formula	space group	case	method	remark	result	observed
hexagonal intermetallic Y3Rh2AuIn3	P-62m	-	PET-OMAD-S (machine-learned potential)	-	Hill-averaged shear modulus G_H 31.82 GPa; Young's modulus (Voigt–Reuss–Hill average) 85.91 GPa; C11 136.4 GPa; C12 77.00 GPa; C13 82.52 GPa; C33 108.5 GPa	-
monoclinic GaIn3As3Sb	Cm	-	PET-MAD-S 1.6+D3(BJ) (machine-learned potential)	-	Hill-averaged shear modulus G_H 25.60 GPa; Young's modulus (Voigt–Reuss–Hill average) 66.38 GPa; Poisson's ratio (Voigt–Reuss–Hill average) 0.297; empirical Vickers hardness estimate 3.865 GPa; longitudinal sound velocity v_l (polycrystalline) 3.969 km/s; aggregate shear-wave velocity V_S 2.134 km/s	-
rhombohedral indium cobalt sulfide (InCoS2)	R-3m	in the AuCoS2 lattice	DFT (LDA)	doubtful: a control may not isolate what it is meant to, or may not be quite as described	Hill-averaged shear modulus G_H 36.94 GPa; Young's modulus (Voigt–Reuss–Hill average) 102.7 GPa; C44 15.92 GPa	-
tetragonal intermetallic Ta8Nb2VMo	I4/mmm	-	SevenNet-0 (machine-learned potential)	-	Hill-averaged shear modulus G_H 22.61 GPa; Young's modulus (Voigt–Reuss–Hill average) 65.45 GPa; C11 243.1 GPa; C12 198.6 GPa; C13 186.9 GPa; C33 237.1 GPa	-
tetragonal magnesium scandium nitride (Mg4Sc2N)	I4/mmm	-	PET-OMat-S (machine-learned potential)	-	Hill-averaged shear modulus G_H 31.74 GPa; Young's modulus (Voigt–Reuss–Hill average) 79.52 GPa; C11 89.18 GPa; C12 55.54 GPa; C13 28.79 GPa; C33 83.23 GPa	-
MgCd4Zn3Te8	P3m1	-	PET-MAD-S 1.6 (machine-learned potential)	-	Hill-averaged shear modulus G_H 14.80 GPa; Young's modulus (Voigt–Reuss–Hill average) 39.51 GPa; C11 60.92 GPa; C12 30.25 GPa; C13 25.93 GPa; C33 74.49 GPa	-
chalcopyrite AgGaS2	I-42d	-	PET-OMat-S (machine-learned potential)	-	Hill-averaged shear modulus G_H 20.31 GPa; Young's modulus (Voigt–Reuss–Hill average) 54.78 GPa; C11 80.32 GPa; C12 53.51 GPa; C13 51.29 GPa; C33 71.91 GPa	shear modulus 19 GPa, Young's modulus 52 GPa, C11 87.9 GPa (chalcopyrite, Brillouin scattering), C12 58.4 GPa (chalcopyrite, Brillouin scattering), C13 59.6 GPa (average of published measurements), C33 75.8 GPa (chalcopyrite, Brillouin scattering)
Mg2ZnSe2Te	Cmc21	-	PET-MAD-S 1.6 (machine-learned potential)	-	Hill-averaged shear modulus G_H 18.99 GPa; Young's modulus (Voigt–Reuss–Hill average) 50.28 GPa; Poisson's ratio (Voigt–Reuss–Hill average) 0.324; longitudinal sound velocity v_l (polycrystalline) 4.240 km/s; aggregate shear-wave velocity V_S 2.163 km/s; θ_D from elastic constants 239.8 K	-
tetragonal titanium tin selenide (TiSnSe)	P4/nmm	-	DFT-PBEsol	-	Hill-averaged shear modulus G_H 45.75 GPa; Young's modulus (Voigt–Reuss–Hill average) 118.9 GPa; C11 166.1 GPa; C12 81.22 GPa; C13 45.69 GPa; C33 214.7 GPa	-
HfIr6Sn	Amm2	-	PET-MAD-S 1.6 (machine-learned potential)	-	Hill-averaged shear modulus G_H 145.0 GPa; Young's modulus (Voigt–Reuss–Hill average) 365.7 GPa; maximum zone-centre vibrational frequency of the computational cell 201.1 cm^-1; ΔE relative to the P4/mmm configuration 2.022 meV per atom; Poisson's ratio (Voigt–Reuss–Hill average) 0.261; longitudinal sound velocity v_l (polycrystalline) 4.784 km/s	-
Li3ClI2	Imm2	-	PET-MAD-S 1.6 (machine-learned potential)	-	Hill-averaged shear modulus G_H 5.86 GPa; Young's modulus (Voigt–Reuss–Hill average) 15.93 GPa; Poisson's ratio (Voigt–Reuss–Hill average) 0.359; longitudinal sound velocity v_l (polycrystalline) 2.951 km/s; aggregate shear-wave velocity V_S 1.384 km/s; θ_D from elastic constants 152.7 K	-
rhombohedral TlSiP	R3m	-	optB88-vdW	-	Hill-averaged shear modulus G_H 30.38 GPa; Young's modulus (Voigt–Reuss–Hill average) 76.77 GPa; C11 92.98 GPa; C12 33.74 GPa; C13 27.90 GPa; C33 124.3 GPa	-